First-principles data

HSE06+D3(BJ) gives 4Hb-S2Ta a volume of 18 Å³ per atom. Experiment gives S2Ta (Fmm2) a volume of 35.06 Å³/atom (diffraction).